CuAgHgSnS4 (I-4)
functional: PBEsol
remark: without LO-TO splitting
top optical phonon: 329 cm⁻¹

NiPdZn2As2 (P-4m2), -1.5% uniaxial strain along [100]
functional: r²SCAN
remark: without LO-TO splitting
top optical phonon: 235 cm⁻¹

WAg2Ni (Pmmm, no. 47)
functional: EAM (force field)
remark: without LO-TO splitting
top optical phonon: 205 cm⁻¹

NbN (Pm-3m)
functional: optB88-vdW
remark: without LO-TO splitting
top optical phonon: 493 cm⁻¹

LaAuGa2 (R-3m), +1.5% biaxial strain in the (0001) plane
functional: PET-MAD-S 1.6 (machine-learned potential)
remark: without LO-TO splitting
top optical phonon: 161 cm⁻¹

MnFePt2 (I-4m2, no. 119)
functional: PBEsol
remark: without LO-TO splitting
top optical phonon: 225 cm⁻¹

scheelite-type lutetium vanadate (I41/a, no. 88)
functional: PBEsol
remark: without LO-TO splitting
top optical phonon: 827 cm⁻¹
experimental value: highest zone-centre phonon = 830 cm⁻¹ (Raman)

WVS2Se2 (P3m1, no. 156)
functional: rVV10
remark: without LO-TO splitting
top optical phonon: 389 cm⁻¹